Calculated properties

Formula  Space group  System  Theory  Atomic volume [Å³/atom]  measured
BaSrMn2O6  P-6m2  NM calculation  DFT (r2SCAN)  12.6  -
GeSi3  P21/m  -  PET-OMat-S (machine-learned potential)  21.1  -
SrCaPBr  P4/mmm  -  WC  27.7  -
LaPd2Ge2  I4/mmm  uniaxial strain ε = +1% along [100]  DFT-PBEsol  19.1  -
LaGaO3 (lanthanum gallate)  Pm-3m  P = 6 GPa  DFT-PBEsol  11.2  LaGaO3 (Pnma) at ambient pressure: volume 11.78 Å³/atom (diffraction)
CaIn2Si2  P4mm  -  DFT-PBEsol  27.1  -
LiBiTi2O6  R3  +2% biaxial strain in the (0001) plane  DFT-PBEsol  11.6  -
alpha-tin  Fd-3m  uniaxial strain ε = -1.6% along [001]  DFT-PBE  36.7  unstrained Sn (Fd-3m): volume 34.19 Å³/atom (diffraction)
Cs2LiSbCl6  P4/mmm  P4/mmm site ordering, fraction of unlike pairs = 33%  DFT-PBEsol  29.7  -
Dy2Co3Ga7Ge2  Cmcm  -  DFT-PBE  15.9  -
Al4NPAs2  P-42m  -  PET-OMat-S (machine-learned potential)  18.8  -
Sn5C3Ge2  R3m  -  DFT-PBE  20.6  -